DFT results

Formula; Symmetry; System; Method; Remark; Result; experiment
orthorhombic Hf2TiMoSi4; No. 47; at p = 3 GPa; GGA-PBE; -; "lattice parameter a 3.684 angstrom; lattice parameter b 4.537 angstrom; length of lattice vector c 7.515 angstrom; ρ_calc 8.107 g/cc; average nearest-neighbour interatomic distance 2.596 angstrom; shortest Si–neighbor distance in the first coordination shell 2.548 angstrom"; -
corundum-type indium oxide; -; biaxially strained by +1% in the (11-20) plane; GGA-PBEsol; -; "lattice parameter a 5.547 angstrom; length of lattice vector c 14.70 angstrom; ρ_calc 7.135 g/cc; average nearest-neighbour interatomic distance 2.135 angstrom; shortest In–neighbor distance in the first coordination shell 2.132 angstrom; largest In–ligand distance in the first coordination shell 2.278 angstrom"; "unstrained In2O3 (hexagonal, R-3c): density 7.311 g/cm³; unstrained In2O3 (α, corundum, R-3c): a = 5.487, c = 14.51 Å"
monoclinic gallium oxide; -; +1% uniaxial strain parallel to [010]; GGA-PBEsol; -; "lattice parameter a 12.22 angstrom; lattice parameter b 3.081 angstrom; length of lattice vector c 5.815 angstrom; ρ_calc 5.859 g/cc; average nearest-neighbour interatomic distance 1.868 angstrom; shortest O–neighbor distance in the first coordination shell 1.840 angstrom"; "Ga2O3 (C2/m): a = 4.982, c = 13.433 Å (298 K, on the paper's own axes); unstrained Ga2O3 (beta, C2/m): density 5.88 g/cm³"
trigonal Ga2S2Se; No. 164; at p = 1 GPa; PBE+D3(BJ); -; "lattice parameter a 3.670 angstrom; length of lattice vector c 9.469 angstrom; ρ_calc 4.247 g/cc; largest Ga–ligand distance in the first coordination shell 2.355 angstrom; change in cell volume -2.538 %"; -
CdCl2-type CoCl2; R-3m; -1.5% biaxial strain in the (0001) plane; rev-vdW-DF2; -; "lattice parameter a 3.425 angstrom; length of lattice vector c 17.30 angstrom; ρ_calc 3.680 g/cc; average nearest-neighbour interatomic distance 2.403 angstrom; shortest Cl–neighbor distance in the first coordination shell 2.403 angstrom; largest Cl–ligand distance in the first coordination shell 2.403 angstrom"; unstrained CoCl2 (CdCl2 type, R-3m): a = 3.544 Å, density 3.356 g/cm³
rhombohedral Cd3InAlO6; No. 160; at p = 10 GPa; GGA-PBEsol; -; "lattice parameter a 3.355 angstrom; length of lattice vector c 44.69 angstrom; ρ_calc 6.577 g/cc; average nearest-neighbour interatomic distance 2.079 angstrom; Cd-site bond length averaged over the 4 nearest neighbours 2.128 angstrom"; -
trigonal Ge2SbGaTe5; No. 156; biaxially strained by +1.5% in the (0001) plane; rev-vdW-DF2; -; "lattice parameter a 4.255 angstrom; length of lattice vector c 16.49 angstrom; ρ_calc 6.262 g/cc; average nearest-neighbour interatomic distance 2.943 angstrom; shortest Sb–neighbor distance in the first coordination shell 3.014 angstrom; largest Sb–ligand distance in the first coordination shell 3.201 angstrom"; -
monoclinic ordered Hf0.5Zr0.5N; No. 12; +3% uniaxial strain parallel to [001]; GGA-PBE; -; "lattice parameter a 12.28 angstrom; lattice parameter b 3.154 angstrom; length of lattice vector c 5.668 angstrom; ρ_calc 10.15 g/cc; average nearest-neighbour interatomic distance 2.275 angstrom; shortest N–neighbor distance in the first coordination shell 2.266 angstrom"; -
fluorite zirconia; -; at p = 1.5 GPa; GGA-PBE; -; "lattice parameter a 5.108 angstrom; ρ_calc 6.143 g/cc; average nearest-neighbour interatomic distance 2.212 angstrom; shortest Zr–neighbor distance in the first coordination shell 2.212 angstrom; largest Zr–ligand distance in the first coordination shell 2.212 angstrom; change in cell volume -0.625 %"; "ZrO2 (cubic, Fm-3m) at ambient pressure: density 5.89 g/cm³ (single crystal); ZrO2 (fluorite, Fm-3m) at ambient pressure: a = 5.08 Å"
cubic PbSrFeBiO6; No. 216; at p = 6 GPa; GGA-PBEsol; not the ground state; "lattice parameter a 8.014 angstrom; ρ_calc 8.460 g/cc; average nearest-neighbour interatomic distance 2.075 angstrom; shortest Sr–neighbor distance in the first coordination shell 2.838 angstrom; largest Sr–ligand distance in the first coordination shell 2.838 angstrom; change in cell volume -4.114 %"; -
orthorhombic Dy3Co6In5; No. 71; -; GGA-PBE; -; "lattice parameter a 4.301 angstrom; lattice parameter b 9.599 angstrom; length of lattice vector c 12.64 angstrom"; -
In3AlN2Sb2; Pmm2; -1.6% uniaxial strain along [010]; GGA-PBEsol; -; "lattice parameter a 3.298 angstrom; lattice parameter b 4.220 angstrom; length of lattice vector c 12.56 angstrom; ρ_calc 6.107 g/cc; average nearest-neighbour interatomic distance 2.263 angstrom; shortest Sb–neighbor distance in the first coordination shell 2.691 angstrom"; -
trigonal ordered W0.25Mo0.75STe; No. 156; -; rev-vdW-DF2; -; "lattice parameter a 3.351 angstrom; length of lattice vector c 26.59 angstrom; ρ_calc 7.130 g/cc; average nearest-neighbour interatomic distance 2.559 angstrom; shortest S–neighbor distance in the first coordination shell 2.434 angstrom; largest S–ligand distance in the first coordination shell 2.456 angstrom"; -
orthorhombic iron disulfide; -; +0.8% uniaxial strain parallel to [001]; LDA; -; "lattice parameter a 4.334 angstrom; lattice parameter b 5.306 angstrom; length of lattice vector c 3.353 angstrom; ρ_calc 5.166 g/cc; average nearest-neighbour interatomic distance 2.180 angstrom; shortest Fe–neighbor distance in the first coordination shell 2.180 angstrom"; "FeS2 (Pnnm): a = 4.445, b = 5.425, c = 3.386 Å (diffraction, on the paper's own axes); unstrained FeS2 (marcasite, Pnnm): density 4.9 g/cm³ (specific gravity)"
monoclinic SnSi2O6; No. 5; -; GGA-PBEsol; -; "lattice parameter a 9.201 angstrom; lattice parameter b 4.869 angstrom; length of lattice vector c 5.686 angstrom; ρ_calc 3.532 g/cc; average nearest-neighbour interatomic distance 1.662 angstrom; β (conventional cell) 90.72 degrees"; -
monoclinic ordered Sn0.125Si0.875C; No. 6; -; r²SCAN; -; "lattice parameter a 5.441 angstrom; lattice parameter b 3.136 angstrom; length of lattice vector c 10.29 angstrom; ρ_calc 3.890 g/cc; average nearest-neighbour interatomic distance 1.892 angstrom; β (conventional cell) 90.03 degrees"; -
TaMoSiN; R3m; at 1.5 GPa; GGA-PBEsol; -; "lattice parameter a 2.873 angstrom; length of lattice vector c 21.11 angstrom; ρ_calc 10.53 g/cc; average nearest-neighbour interatomic distance 2.277 angstrom; Ta-site bond length averaged over the 3 nearest neighbours 2.173 angstrom"; -
orthorhombic Pd2Pt; No. 63; at p = 8 GPa; GGA-PBEsol; -; "lattice parameter a 3.860 angstrom; lattice parameter b 11.52 angstrom; length of lattice vector c 3.831 angstrom; ρ_calc 15.90 g/cc; average nearest-neighbour interatomic distance 2.706 angstrom; Pt-site bond length averaged over the 12 nearest neighbours 2.718 angstrom"; -
TiTa2Nb2N5; R3m; -; GGA-PBE; doubtful: the k-mesh, or the interpolation on it, may be too coarse; "lattice parameter a 3.084 angstrom; length of lattice vector c 38.49 angstrom"; -
monoclinic Mn2Ni4ZnGe; No. 12; +2.4% uniaxial strain parallel to [001]; GGA-PBEsol; -; "lattice parameter a 7.591 angstrom; lattice parameter b 3.727 angstrom; length of lattice vector c 7.588 angstrom; ρ_calc 8.627 g/cc; average nearest-neighbour interatomic distance 2.471 angstrom; shortest Mn–neighbor distance in the first coordination shell 2.465 angstrom"; -
Ge3C; R3m; at 8 GPa; GGA-PBE; -; "lattice parameter a 3.545 angstrom; length of lattice vector c 18.07 angstrom; ρ_calc 5.827 g/cc; average nearest-neighbour interatomic distance 2.097 angstrom; shortest C–neighbor distance in the first coordination shell 1.977 angstrom; largest C–ligand distance in the first coordination shell 2.122 angstrom"; -
orthorhombic Pt5NiSi3; No. 38; -; GGA-PBEsol; -; "lattice parameter a 3.485 angstrom; lattice parameter b 11.26 angstrom; length of lattice vector c 6.396 angstrom; ρ_calc 14.79 g/cc; average nearest-neighbour interatomic distance 2.390 angstrom; shortest Si–neighbor distance in the first coordination shell 2.335 angstrom"; -
orthorhombic ordered Ta0.5Nb0.5P; No. 25; -1% uniaxial strain parallel to [100]; GGA-PBEsol; -; "lattice parameter a 3.252 angstrom; lattice parameter b 3.328 angstrom; length of lattice vector c 5.705 angstrom; ρ_calc 9.030 g/cc; average nearest-neighbour interatomic distance 2.517 angstrom; shortest P–neighbor distance in the first coordination shell 2.515 angstrom"; -
Na3Li2CoF8; R-3m; -; PBE+U; -; "lattice parameter a 6.204 angstrom; length of lattice vector c 16.08 angstrom"; -
rhombohedral PbSi3CGe3; No. 160; at p = 1.5 GPa; r²SCAN; -; "lattice parameter a 7.577 angstrom; length of lattice vector c 9.515 angstrom; ρ_calc 5.490 g/cc; average nearest-neighbour interatomic distance 2.187 angstrom; shortest Si–neighbor distance in the first coordination shell 2.002 angstrom; largest Si–ligand distance in the first coordination shell 2.002 angstrom"; -
trigonal TaMoSe2Te2; No. 156; biaxially strained by +1.6% in the (0001) plane; rev-vdW-DF2; -; "lattice parameter a 3.545 angstrom; length of lattice vector c 13.41 angstrom; ρ_calc 7.847 g/cc; average nearest-neighbour interatomic distance 2.653 angstrom; shortest Mo–neighbor distance in the first coordination shell 2.583 angstrom; largest Mo–ligand distance in the first coordination shell 2.745 angstrom"; -
orthorhombic ordered PtGe0.5Si0.5; No. 26; biaxially strained by +2% in the (001) plane; GGA-PBE; -; "lattice parameter a 3.770 angstrom; lattice parameter b 6.212 angstrom; length of lattice vector c 5.631 angstrom; ρ_calc 12.36 g/cc; average nearest-neighbour interatomic distance 2.458 angstrom; shortest Pt–neighbor distance in the first coordination shell 2.405 angstrom"; -
orthorhombic TiTaNbN3; No. 25; -1% uniaxial strain parallel to [001]; GGA-PBEsol; -; "lattice parameter a 2.921 angstrom; lattice parameter b 8.420 angstrom; length of lattice vector c 4.993 angstrom; ρ_calc 9.837 g/cc; average nearest-neighbour interatomic distance 2.173 angstrom; shortest Ta–neighbor distance in the first coordination shell 2.165 angstrom"; -
Ge6Si5C; P3m1; -0.8% biaxial strain in the (11-20) plane; GGA-PBEsol; -; "lattice parameter a 3.784 angstrom; length of lattice vector c 18.76 angstrom; ρ_calc 4.172 g/cc; average nearest-neighbour interatomic distance 2.281 angstrom; shortest C–neighbor distance in the first coordination shell 2.004 angstrom; largest C–ligand distance in the first coordination shell 2.268 angstrom"; -
rhombohedral RuCoSi4; No. 166; at p = 20 GPa; GGA-PBEsol; -; "lattice parameter a 3.625 angstrom; length of lattice vector c 19.72 angstrom; ρ_calc 6.045 g/cc; average nearest-neighbour interatomic distance 2.237 angstrom; shortest Si–neighbor distance in the first coordination shell 2.189 angstrom; largest Si–ligand distance in the first coordination shell 2.648 angstrom"; -
orthorhombic K2PtSeS; No. 47; biaxially strained by -2.4% in the (001) plane; LDA; -; "lattice parameter a 3.564 angstrom; lattice parameter b 6.844 angstrom; length of lattice vector c 9.485 angstrom; ρ_calc 5.517 g/cc; average nearest-neighbour interatomic distance 2.701 angstrom; shortest Pt–neighbor distance in the first coordination shell 2.344 angstrom"; -
clinoenstatite (magnesium metasilicate); No. 14; -; GGA-PBEsol; -; "lattice parameter a 9.396 angstrom; lattice parameter b 8.830 angstrom; length of lattice vector c 5.177 angstrom; ρ_calc 3.192 g/cc; average nearest-neighbour interatomic distance 1.699 angstrom; β (conventional cell) 103.4 degrees"; a = 9.619, b = 8.832, c = 5.177 Å (on the paper's own axes), density 3.18 g/cm³ (monoclinic)